DFT results

Compound; Symmetry; Case; Method; Remark; Maximum zone-center phonon frequency (no LO-TO splitting) [cm-1]; observed
tetragonal CBrN; P4/nmm, No. 129; P = 1.5 GPa; rVV10; without LO-TO splitting; 2193; CBrN (Pmmn) at ambient pressure: highest zone-centre phonon = 2190 cm⁻¹ (polycrystal, 78 K, Raman)